Calculated properties

With r²SCAN+rVV10, we obtain for CoTi4Ge3 (I4/mcm, #140) a density of states within about 0.4 eV of the Fermi level of 0.903 states/eV per atom. With r2SCAN, we obtain for FeRu2HfC (C2/m, #12) a density of states within about 0.4 eV of the Fermi level of 0.428 states/eV per atom. Calculations on In4AuBa2Ge3 (P-4m2, #115) with PBEsol (remark: doubtful: it relaxed to a cell whose proportions differ from the given one's by over 8%) yield a density of states within about 0.4 eV of the Fermi level of 0.392 states/eV per atom. Calculations on substitutional lithium on the copper site (Li_Cu) (site 1 of 2) in enargite-type Cu3SbS4 (1 of 12 replaced) with r2SCAN (remark: doubtful: the average over energy may be far from the value at the Fermi level itself, and can even change the other way) yield a density of states within about 0.4 eV of the Fermi level of 0.171 states/eV per atom. Calculations on substitutional arsenic on the silicon site (As_Si) (site 1 of 3) in Mn11Si5 (Pm-3m, #221) (1 of 10 replaced) with r2SCAN (remark: doubtful) yield a density of states within about 0.4 eV of the Fermi level of 0.570 states/eV per atom, a spin polarisation near the Fermi level of 33.91 %, a net spin moment of the cell of 10.95 μB and a largest spin moment on one atom of 2.862 μB. Calculations on a neutral carbon-on-silicon antisite (C_Si) in AuV4SiC2 (P-6m2, #187) (32-atom supercell) with PBEsol yield a density of states within about 0.4 eV of the Fermi level of 0.670 states/eV per atom. With r2SCAN, we obtain for a neutral interstitial nitrogen atom (N_i) in Pd4ScCa2Ge3 (P-4m2, #115) (30-atom supercell) a density of states within about 0.4 eV of the Fermi level of 0.504 states/eV per atom. With r2SCAN, we obtain for a neutral vacancy on the zirconium sublattice (V_Zr) (site 1 of 3) in WZr3HfC5 (R3m, #160) (30-atom supercell) a density of states within about 0.4 eV of the Fermi level of 0.376 states/eV per atom. Calculations on SnNi3Se4 (Amm2, #38) with r2SCAN yield a density of states within about 0.4 eV of the Fermi level of 0.858 states/eV per atom. Calculations on ZrFe2OsB2 (Cmmm) with PBEsol+SOC yield a density of states within about 0.4 eV of the Fermi level of 0.754 states/eV per atom, a largest spin moment on one atom of 1.115 μB and a largest orbital moment on one atom, in size of 0.071 μB. Calculations on Sn4AgPt3La2 (P-4m2, #115) with PBEsol yield a density of states within about 0.4 eV of the Fermi level of 0.465 states/eV per atom. Calculations on Mo2Re2S5Te2Se (Pm) with rVV10 yield a density of states within about 0.4 eV of the Fermi level of 0.433 states/eV per atom and an energy of mixing from Mo2Re2S5Te3 and Mo2Re2S5Se3 in the Pm structure of -6.017 meV/atom. Calculations on a neutral interstitial boron atom (B_i) in InTi2N (R3m, #160) (28-atom supercell) with LDA yield a density of states within about 0.4 eV of the Fermi level of 0.531 states/eV per atom. Calculations on a neutral vacancy on the selenium sublattice (V_Se) (site 2 of 2) in Y6SiAs2Se3 (C2/m, #12) (36-atom supercell) with HSE06 yield a density of states within about 0.4 eV of the Fermi level of 0.263 states/eV per atom. Calculations on cobalt (Fm-3m, #225) with AM05 yield a density of states within about 0.4 eV of the Fermi level of 1.149 states/eV per atom, a spin polarisation near the Fermi level of -62.00 % and a largest spin moment on one atom of 1.610 μB. As measured, Co (cubic close-packed (fcc), nanocrystalline, Fm-3m) has an ordered moment of 1.8 μB (film, 21.6 nm, for Co, 300 K, SQUID magnetometry). With mTASK, we obtain for substitutional gallium on the indium site (Ga_In) (4-fold site) in In4MnCaS8 (R3m, #160) (1 of 8 replaced) (remark: not the ground state) a density of states within about 0.4 eV of the Fermi level of 0.026 states/eV per atom, a spin polarisation near the Fermi level of 98.19 %, a net spin moment of the cell of 10 μB and a largest spin moment on one atom of 4.596 μB. Calculations on CrRh (P4/mmm) with LDA yield a density of states within about 0.4 eV of the Fermi level of 1.091 states/eV per atom. Calculations on La2YRh4Sb3 (P-4m2) with r2SCAN yield a density of states within about 0.4 eV of the Fermi level of 0.689 states/eV per atom. With HISS, we obtain for substitutional antimony on the tellurium site (Sb_Te) (site 1 of 2) in Hf2Se3Te (P3m1, #156) (1 of 8 replaced) a density of states within about 0.4 eV of the Fermi level of 0.071 states/eV per atom. Calculations on AgPdBaSb2 (Cmme, #67) with mBEEF yield a density of states within about 0.4 eV of the Fermi level of 0.367 states/eV per atom. With rVV10, we obtain for substitutional phosphorus on the sulfur site (P_S) (site 3 of 3) in Sc2Ge3S3Te3 (R3m, #160) (11.1% P doping) a density of states within about 0.4 eV of the Fermi level of 0.340 states/eV per atom. Calculations on substitutional phosphorus on the nitrogen site (P_N) (site 2 of 2) in Nb7C3N4 (P-6m2, #187) (25% P doping) with r2SCAN yield a density of states within about 0.4 eV of the Fermi level of 0.477 states/eV per atom. With mBEEF, we obtain for Pd3V4 (P6/mmm, #191) a density of states within about 0.4 eV of the Fermi level of 1.102 states/eV per atom. Calculations on a neutral Pt vacancy in PtCu (I41/amd) (32-atom cell) with optB88-vdW yield a density of states within about 0.4 eV of the Fermi level of 0.804 states/eV per atom. With r²SCAN+rVV10, we obtain for substitutional germanium on the indium site (Ge_In) in InMg3 (P63/mmc, #194) (1 of 12 replaced) a density of states within about 0.4 eV of the Fermi level of 0.402 states/eV per atom. Calculations on a neutral vacancy on the silver sublattice (V_Ag) (next to 4 Ag and 8 Pt) in Ag3Pt5 (Cmmm, #65) (32-atom supercell) with PBEsol yield a density of states within about 0.4 eV of the Fermi level of 0.888 states/eV per atom. Calculations on InCo8Zr3 (P3m1, #156) with r2SCAN yield a density of states within about 0.4 eV of the Fermi level of 0.984 states/eV per atom, a spin polarisation near the Fermi level of -43.86 % and a largest spin moment on one atom of 1.545 μB. Calculations on Fe2UP2 (I4/mmm, #139) with PBEsol yield a density of states within about 0.4 eV of the Fermi level of 1.480 states/eV per atom, a spin polarisation near the Fermi level of 9.99 % and a largest spin moment on one atom of 0.275 μB. With mBEEF, we obtain for substitutional magnesium on the silver site (Mg_Ag) (site 2 of 4) in Cu5Ag4 (P3m1, #156) (25% Mg doping) a density of states within about 0.4 eV of the Fermi level of 0.287 states/eV per atom. Calculations on a neutral interstitial oxygen atom (O_i) in InPd14Mg (P4/mmm, #123) (32-atom supercell) with GAM yield a density of states within about 0.4 eV of the Fermi level of 1.207 states/eV per atom. Calculations on Hf3TiN4 (P4/mmm) with r²SCAN+SOC yield a density of states within about 0.4 eV of the Fermi level of 0.354 states/eV per atom. Calculations on Ga3InPd18Ta2 (I4/mmm, #139) with r2SCAN yield a density of states within about 0.4 eV of the Fermi level of 0.416 states/eV per atom and an energy of mixing from TaPd9Ga2 and TaPd9In2 in the I4/mmm structure of 4.114 meV/atom.